DFT results

formula	symmetry	case	method	remark	result	experiment
LiCdGaTe$_{3}$	No. 8	-	DFT-r2SCAN	-	E$_{form}$ -0.67 eV atom⁻¹	-
C$_{6}$N$_{6}$O$_{3}$	No. 176	-	HSE06+D3(BJ)	without LO-TO splitting	top zone-centre optical mode 2332 cm^-1	-
ZrGaSe	No. 129	-	WC	-	DOS within ~0.2 eV of E$_{F}$ 0.513 states/eV per atom	-
In$_{3}$Ga$_{2}$N$_{4}$As	No. 160	under uniaxial strain of +0.75% in the [0001] direction	optB88-vdW	-	DOS within ~0.2 eV of E$_{F}$ 0.045 states/eV per atom	-
In2Ga3N5	I-4m2	at 2 GPa	r2SCAN50+SOC	-	calculated direct gap E$_{g}$,dir 4.484 eV	In2Ga3N5 (alloy, P63mc): band gap = 2.05 eV (film, optical transmission)
LiCo$_{2}$Ge	No. 139	-	HISS	-	DOS within ~0.4 eV of E$_{F}$ 0.229 states/eV per atom	-
In2SSe2	I41md	-	DFT (LDA)	-	electron band mass 0.19 m_e	-
RbAlS$_{2}$	No. 15	-	DFT-PBEsol	-	calculated band gap E$_{g}$ 3.27 eV	-
PdP2	C2/c	-0.8% uniaxial strain along [001]	DFT-HSE06	-	atomic volume 16.6 Å³/atom	-
BaRh2GaAs	I4mm	-	DFT-r2SCAN	-	atomic volume 21.4 Å³/atom	-
half-Heusler YPdSb	-	(001) biaxial strain, ε = -3.6%	DFT-r2SCAN	-	E(ε) − E(0) 33.79 meV/atom; mean in-plane stress (negative in compression) -6.584 GPa	-
scheelite-type HfGeO$_{4}$	-	under uniaxial strain of +2.4% in the [100] direction	DFT-PBEsol	-	total (electronic + ionic) dielectric constant 18.3	-
tetragonal Al₂In₂CaBaTe₈	P422	-1% biaxial strain parallel to (001)	DFT-r2SCAN	-	unit-cell edge length a 8.366 Å; c-axis lattice parameter 7.075 Å; ρ$_{calc}$ 4.969 g cm⁻³; average nearest-neighbor distance 2.792 Å; shortest bond length from In to its first coordination sphere 2.815 Å; maximum first-shell In–neighbour separation r$_{max}$ 2.815 Å	-
Ba$_{3}$HgN$_{2}$O	No. 123	-	OFR2	doubtful: the gap is so narrow that the bands may be inverted	electron band mass 0.39 m_e	-
BC8 Si	-	+2.4% strain along [111], no Poisson relaxation	DFT (LDA)	-	E(ε) − E(0) 5.502 meV/atom; σ$_{uniaxial}$ (tensile > 0) 4.024 GPa	-
Sr$_{2}$PtP	No. 38	-	DFT-HSE06	-	DOS within ~0.2 eV of E$_{F}$ 0.512 states/eV per atom; mean magnitude of the group velocity on the Fermi surface 3.528 10⁵ m/s; G$_{VRH}$ 25.83 GPa; Hill-averaged Young's modulus 66.49 GPa; ν$_{VRH}$ 0.287; isotropic aggregate V$_{P}$ 3.712 km s⁻¹	-
MgScInGa	No. 47	-	HSE12s	-	DOS within ~0.2 eV of E$_{F}$ 0.256 states/eV per atom; mean magnitude of the group velocity on the Fermi surface 8.980 10⁵ m/s; G$_{VRH}$ 50.48 GPa; Hill-averaged Young's modulus 121.0 GPa; ν$_{VRH}$ 0.198; isotropic aggregate V$_{P}$ 5.060 km s⁻¹	-
BaSrAg$_{2}$Te$_{2}$F$_{2}$	No. 99	-	DFT-PBEsol	-	frequency of the lowest Γ-point optical mode (negative values denote imaginary frequencies) 44.81 cm^-1; ε$_{∞}$ (isotropic average) 6.598; static refractive index n(0) averaged over directions 2.569	-
BiN$_{2}$F$_{5}$	No. 71	+3.6% shear, axes [010] and [100]	r2SCAN+D3(BJ)	-	average nearest-neighbor distance 1.767 Å; shortest bond length from F to its first coordination sphere 1.963 Å; maximum first-shell F–neighbour separation r$_{max}$ 2.139 Å	-
TiCr3N4	Pm-3m	-	DFT-r2SCAN	not the ground state	calculated band gap E$_{g}$ 0.00 eV	-
Zr2SSeTe2	P3m1	-	HSE06+D3(BJ)	-	calculated band gap E$_{g}$ 0.00 eV	-
Pd$_{3}$Co$_{2}$CuIn$_{6}$	No. 148	-	DFT-r2SCAN	without LO-TO splitting	top zone-centre optical mode 212 cm^-1	-
Pt$_{4}$Ni$_{6}$LiAu	No. 139	with the lattice vectors of Pt$_{4}$Pd$_{6}$LiAu	DFT-r2SCAN	doubtful: the result may have an error that comes from the set-up or the analysis; without LO-TO splitting	top zone-centre optical mode 371 cm^-1	-
InAl$_{2}$S$_{3}$	No. 12	-	r2SCAN+D3(BJ)	-	mean nearest-neighbor distance d$_{NN}$(S) 2.289 Å	-
ZrN	P-62m	-	DFT-PBEsol	-	E$_{form}$ -1.59 eV atom⁻¹	ZrN (Fm-3m): formation enthalpy = -87 kcal/mol (298 K)
BiSc$_{3}$Se$_{6}$	No. 6	-	rVV10	-	atomic volume 26.1 Å³/atom	-
Ca$_{3}$MgO$_{4}$	No. 65	under uniaxial strain of +1.6% in the [001] direction	HSE06+BSE	-	n at 589 nm including e–h interaction 2.014	-
CaAlGaPo$_{4}$	No. 23	-	HISS	-	atomic volume 34.1 Å³/atom	-
MnFe2Pt3	P4/mmm	-	vdW-DF-C09	not the ground state	DOS within ~0.2 eV of E$_{F}$ 0.913 states/eV per atom; spin polarization near the Fermi level -54.33 %; maximum site-projected spin moment 3.670 μ_B	-
V$_{4}$GaGe	No. 123	(001) biaxial strain, ε = +1%	DFT-PBEsol	-	atomic volume 13.5 Å³/atom	-
MgBeO2	Cm	-	DFT-PBEsol	-	total (electronic + ionic) dielectric constant 9.3	-
wurtzite InSb	-	under uniaxial strain of +1.5% in the [0001] direction	PBE0	-	calculated direct gap E$_{g}$,dir 0.866 eV; E(ε) − E(0) 1.000 meV/atom; σ$_{uniaxial}$ (tensile > 0) 1.321 GPa	unstrained InSb (zincblende, F-43m): band gap = 0.18 eV (298 K)